Simulation summary

When Lu2WMo in P4mm is calculated with r2SCAN, the electrical resistivity at 300 K is 23.3 μΩ cm.
When LaNi₂P₂ in #139 (+1% (001) biaxial strain) is calculated with PBEsol, the electrical resistivity at 300 K is 25.0 μΩ cm. In the lab, unstrained LaNi2P2 (I4/mmm) shows a resistivity of 152 μΩ cm (polycrystal, 300 K, four-probe ac).
When NiSi₂Y₂Zn in #25 is calculated with r2SCAN, the electrical resistivity at 300 K is 30.0 μΩ cm.
We ran r2SCAN on Al₃Hf₂Ti₂ in #191 and found that its electrical resistivity at 300 K is 23.8 μΩ cm.
We ran r2SCAN on CuRuZn₂ in #123 and found that its electrical resistivity at 300 K is 8.3 μΩ cm.
When Ag₂In₄Ti in #123 is calculated with r2SCAN, the electrical resistivity at 300 K is 24.0 μΩ cm.
We ran r2SCAN on Al₃Cu₄W in #123 (remark: doubtful) and found that its electrical resistivity at 300 K is 19.7 μΩ cm.
We ran r2SCAN on N₃VW₂ in #155 and found that its electrical resistivity at 300 K is 17.9 μΩ cm.
When Ag₄V₃ in #191 (with the lattice vectors of V₃Pd₄) is calculated with r2SCAN, the electrical resistivity at 300 K is 46.6 μΩ cm.
We ran PBEsol on SnGeSi6 in R3 (remark: doubtful) and found that its electrical resistivity at 300 K is 151.6 μΩ cm.
When GeTa₂Ti₃ in #166 (with the lattice vectors of Ta₂V₃Ge) is calculated with PBEsol (remark: doubtful), the electrical resistivity at 300 K is 165.3 μΩ cm.
We ran r2SCAN on MoPdTiZr in #216 and found that its electrical resistivity at 300 K is 12.4 μΩ cm.
When MoSi₂Zr₃ in #42 is calculated with PBEsol, the electrical resistivity at 300 K is 40.4 μΩ cm.
We ran PBEsol on HfIr2Zn in P4/mmm and found that its electrical resistivity at 300 K is 9.4 μΩ cm.
When V4CN3 in P2/m is calculated with r2SCAN, the electrical resistivity at 300 K is 36.6 μΩ cm.
We ran r2SCAN on Zr2Ru3In in P4/mmm and found that its electrical resistivity at 300 K is 9.1 μΩ cm.
When AgAlBaMg₂ in #107 is calculated with r2SCAN, the electrical resistivity at 300 K is 38.2 μΩ cm.
When Rh₂TiZn in #225 is calculated with r2SCAN, the electrical resistivity at 300 K is 12.6 μΩ cm.
When TiHfCu2Ge4 in P4mm is calculated with r2SCAN, the electrical resistivity at 300 K is 28.4 μΩ cm.
When BaCuMg in #129 is calculated with r2SCAN, the electrical resistivity at 300 K is 29.2 μΩ cm.
We ran r2SCAN on Ge₂IrMg₄Pd in #187 and found that its electrical resistivity at 300 K is 9.9 μΩ cm.
We ran r2SCAN on NbSiW in #59 and found that its electrical resistivity at 300 K is 33.5 μΩ cm.
When InNb₆Ti in #200 is calculated with r2SCAN (remark: doubtful), the electrical resistivity at 300 K is 113.0 μΩ cm.
We ran PBEsol on NPtTi₂ in #166 and found that its electrical resistivity at 300 K is 23.2 μΩ cm.